Simulation summary

Formula & Space group & System & Functional & Remark & Result & experiment \\
\hline
orthorhombic LuBiO3 & Pnma, orthorhombic & - & r2SCAN & - & calculated widest gap near the Fermi level 3.338 eV; calculated gap between filled and empty levels 3.338 eV & - \\
arsenopyrite-type RhSb2(001) surface & - & film 6.0 angstroms in thickness & LDA & - & work function 4.48 eV & - \\
zircon DyVO4 & - & - & r2SCAN & - & volume 13.3 Å³/atom & volume = 13.42 Å³/atom (diffraction) \\
cubic Au4GeSb3 & Pm-3m, cubic & neutral Ge on the Au site (Ge_Au) (next to 6 Sb), 32-site supercell, all Δμ = 0 relative to the elemental phases & LAK & doubtful: it includes the strain energy of another functional's geometry & formation energy 0.42 eV & - \\
cubic TiS2 & - & - & SG4 & - & calculated band gap 0.00 eV & TiS2 (P-3m1): band gap = 0.3 eV (give or take 0.1, an indirect gap, at an unstated temperature, by angle-resolved photoemission, on a nearly stoichiometric sample) \\
cubic LiNi2Si(110) surface & Fm-3m, cubic & film 7.7 angstroms in thickness & optB88-vdW & doubtful: it includes the strain energy of another functional's geometry & surface energy 1.47 J/m2 & - \\
trigonal HfSnPtS6 & P312, trigonal & 2D sheet, 2-layer stack & EV93 & - & ionization potential 6.31 eV & - \\
rhombohedral Cd3HgZn4Te8 & R3m, rhombohedral & substitutional vanadium impurity at the Zn site (site 2 of 4), on 1 of 12 sublattice sites & BEEF-vdW & doubtful: it includes the strain energy of another functional's geometry & substitution energy 1.29 eV & - \\
cubic RhPS & P213, cubic & - & HSE06+BSE & - & median energy of the optical transitions 4.029 eV & - \\
Na3Sr2CaSb2Bi & Amm2 & neutral Sr-on-Ca antisite, 36-atom cell & LDA & - & calculated widest gap near the Fermi level 0.616 eV; calculated gap between filled and empty levels 0.616 eV & - \\
cubic Ta6AlGe & Pm-3, cubic & substitutional Pb impurity at the Al site (Pb_Al), on 1 of 4 sublattice sites & r2SCAN & - & lattice constant a 5.187 Å; mean distance from the doped site to its 12 nearest neighbours 2.995 Å; change in volume per atom 1.441 % & - \\
BaMn2C2 & I4/mmm & (100) surface, 8.9 Å film & optPBE-vdW & - & density of states within about 0.2 eV of the Fermi level 0.752 states/eV per atom; spin polarisation near the Fermi level -33.14 %; largest spin moment on one atom 1.503 μB & - \\
monoclinic Al4B2As3Sb3 & Cm, monoclinic & substitutional Sn impurity at the Sb site (Sn_Sb) (site 2 of 3), on 1 of 9 sublattice sites & r2SCAN & - & lattice constant a 17.65 Å; lattice constant b 3.890 Å; lattice constant c 8.020 Å; mean distance from the doped site to its nearest neighbour 2.245 Å; change in volume per atom -0.288 % & - \\
tetragonal Fe5Pt3Pd2(110) surface & P4/mmm, tetragonal & film 7.6 angstroms in thickness & r2SCAN & - & density of states within about 0.2 eV of the Fermi level 0.727 states/eV per atom; spin polarisation near the Fermi level -66.25 %; largest spin moment on one atom 3.486 μB & - \\
Al3GaPAs2Sb & P1 & - & GFN1-xTB (tight binding) & - & volume 22.9 Å³/atom & - \\
monoclinic Bi4Al3GaO12 & P2, monoclinic & - & PBEsol & - & formation energy -2.04 eV/atom & - \\
MgNbOsGa & F-43m & (110) surface, 11.0 Å film & PBEsol & - & work function 4.23 eV & - \\
orthorhombic ScFe2SiC & Cmcm, orthorhombic & - & HSE06 & - & calculated band gap 0.00 eV & - \\
monoclinic SrGaNbO5 & C2/c, monoclinic & - & HSE06 & - & density 5.015 g/cm³; mean distance to the nearest neighbour 1.950 Å; lattice constant a 6.947 Å; lattice constant b 9.234 Å; lattice constant c 7.491 Å; β of the conventional cell 114.5 ° & - \\
BaMo3Te3 & - & (0001) film, about 11 Å thick, with Sr for the outermost Ba & HISS & - & calculated band gap 0.00 eV & - \\
orthorhombic MnFeGe & Pmmn, orthorhombic & substitutional Os impurity at the Fe site (Os_Fe), on 1 of 8 sublattice sites & r2SCAN+rVV10 & doubtful: it includes the strain energy of another functional's geometry & substitution energy 0.59 eV & - \\
monoclinic Ga3Al5P5As3 & Cm, monoclinic & neutral vacancy on the P sublattice (V_P) (site 4 of 5), 32-atom host supercell & HISS & doubtful & calculated widest gap near the Fermi level 0.843 eV; net spin moment of the cell 0.500 μB; largest spin moment on one atom 0.070 μB & - \\
monoclinic CdZnS2(010) surface & Cm, monoclinic & film 5.9 angstroms in thickness & HSE06 & - & surface energy 0.45 J/m2 & - \\
rhombohedral Hf3Ti4C2N5 & R3m, rhombohedral & substitutional O impurity at the N site (O_N) (site 2 of 5), 6.67% O substitution & r2SCAN+D3(BJ)-ATM & - & density of states within about 0.4 eV of the Fermi level 0.314 states/eV per atom & - \\